DFT results

Eu2STe (No. 123), +1% uniaxial strain along [001]
functional: DFT (PBE)
remark: doubtful
N(E) within ~0.2 eV of EF: 0.663 states/eV per atom
spin polarization near the Fermi level: 84.72 %

Co2RhPt (No. 10)
functional: MACE-MPA-0 (machine-learned potential)
cell volume per atom: 13.7 Å³ per atom

HfZr2O6 (C2), +2.4% uniaxial strain along [100]
functional: AM05
electron effective mass m*: 0.65 mₑ

KInHf2O6 (P4/mmm), at 5 GPa
functional: DFT (r2SCAN)
unit-cell parameter a: 4.025 Å
c: 8.032 Å
crystallographic density Dx: 7.744 g cm⁻³
mean nearest-neighbour distance: 2.159 Å
smallest first-neighbour distance of indium: 2.625 Å
maximum first-shell bond length around indium: 2.846 Å

bismuth sulfide (No. 166)
functional: PBE+D3(BJ)
bulk modulus: 38 GPa
measured: Bi2S3 (Pnma): bulk modulus 36.6 GPa (pressure-volume equation of state)

ZnCdMg2O4 (No. 156)
functional: DFT (LDA)
calculated min. direct gap: 0.792 eV

Cd3S2Se (P3m1), -3% biaxial strain in the (0001) plane
functional: Stillinger-Weber (force field)
strain energy: 19.63 meV per atom
average in-plane normal stress (+ tensile, − compressive): -4.209 GPa

AlGaLa2O6 (No. 127)
functional: DFT (PBEsol)
heat of formation: -3.13 eV per atom

TiCuCaO4 (No. 107)
functional: PBE+U
remark: doubtful
N(E) within ~0.2 eV of EF: 0.091 states/eV per atom

Cd2Li2NAs (No. 160), at 5 GPa
functional: DFT (PBEsol)
N(E) within ~0.2 eV of EF: 0.094 states/eV per atom

ZnMgO2 (No. 156), -2.25% uniaxial strain along [11-20]
functional: DFT (PBE)
calculated min. direct gap: 1.344 eV
measured: ZnMgO2 (alloy, P63mc): band gap 4.5 eV (film)

CoMoSi (No. 216)
functional: DFT (PBE)
Debye characteristic temperature from elastic data: 467.2 K

Pd2CoMn (No. 47), +1% uniaxial strain along [001], other dimensions held
functional: DFT (PBE)
N(E) within ~0.2 eV of EF: 0.834 states/eV per atom
⟨vF⟩: 3.062 10⁵ m/s
spin polarization near the Fermi level: -63.18 %
maximum local spin moment: 3.642 Bohr magnetons
strain energy: 1.205 meV per atom
tension-positive uniaxial stress: 2.611 GPa

AlGaO3 (No. 161)
functional: DFT (PBEsol)
cell volume per atom: 9.1 Å³ per atom

Ni6CoMn (No. 123), -1.5% uniaxial strain along [001], other dimensions held
functional: DFT (PBE)
magnetic moment per atom: 1.12 μB/atom

fcc copper
functional: PET-MAD-S 1.6 (machine-learned potential)
Hill shear modulus: 44.26 GPa
E_VRH: 119.4 GPa
elastic stiffness constant C11: 164.2 GPa
elastic stiffness constant C12: 115.8 GPa
elastic stiffness constant C44: 66.27 GPa
Poisson's ratio (Voigt–Reuss–Hill average): 0.349
measured: shear modulus 46 GPa (99.90% pure), Young's modulus 117 GPa (bulk material), C11 169 GPa (cubic, 298 K), C12 121.4 GPa (fcc), C44 75 GPa (from elastic measurements), Poisson's ratio 0.36 (commercially pure)

Pb4Sb2S5Te2 (No. 166)
functional: r2SCAN+rVV10
heat of formation: -0.52 eV per atom

BiPb3Sb5Te12, nanosheet
functional: DFT (r2SCAN)
heat of formation: -0.23 eV per atom

Cr2YLaO6 (No. 146), at 7.5 GPa
functional: DFT (PBE)
maximum local spin moment: 2.487 Bohr magnetons

W2Nb (No. 139)
functional: DFT (PBEsol)
N(E) within ~0.2 eV of EF: 0.395 states/eV per atom
⟨vF⟩: 8.020 10⁵ m/s

VHfO4 (No. 14)
functional: DFT (PBE)
spin polarization near the Fermi level: 97.76 %
maximum local spin moment: 0.981 Bohr magnetons

NiAs-type palladium antimonide
functional: DFT (PBE)
N(E) within ~0.2 eV of EF: 0.474 states/eV per atom

2H-silicon carbide, +1.6% biaxial strain in the (10-10) plane, other dimensions held
functional: PET-OMAD-S (machine-learned potential)
strain energy: 8.878 meV per atom
average in-plane normal stress (+ tensile, − compressive): 8.353 GPa

Cu3Au-type Pb3Na
functional: DFT (PBEsol)
crystallographic density Dx: 9.435 g cm⁻³
mean nearest-neighbour distance: 3.423 Å
unit-cell parameter a: 4.841 Å
average distance from the Na site to its 12 nearest neighbors: 3.423 Å
measured: a = 4.884 Å (AuCu3 I type (L1_2))

Zr2HfN3 (No. 10)
functional: DFT (PBE)
heat of formation: -1.74 eV per atom

MoWSe4 (No. 187)
functional: HSE06@PBE
calculated band gap: 1.31 eV
measured: Mo0.5W0.5Se2 (monolayer, P63/mmc): optical gap 1.57 eV (monolayer, 300 K, photoluminescence)

SrSnO3 (R-3), -2% uniaxial strain along [0001]
functional: PBE+D3
cell volume per atom: 15.1 Å³ per atom
measured: unstrained SrSnO3 (Pnma): volume 13.13 Å³/atom (diffraction)

rock salt zirconium monoarsenide
functional: DFT (PBE)
N(E) within ~0.2 eV of EF: 0.521 states/eV per atom
⟨vF⟩: 7.112 10⁵ m/s

fluorite-type tin dioxide (No. 225)
functional: DFT (PBEsol)
N(E) within ~0.2 eV of EF: 0.009 states/eV per atom

MoPt2-type Pt2V, +2.4% biaxial strain in the (100) plane, other dimensions held
functional: DFT (PBE)
calculated band gap: 0.00 eV

HfSnO4 (P-4m2)
functional: GLLB-SC
calculated band gap: 3.96 eV

ScSnSe2I (I-4m2), +1% uniaxial strain along [001]
functional: DFT (LDA)
calculated band gap: 0.51 eV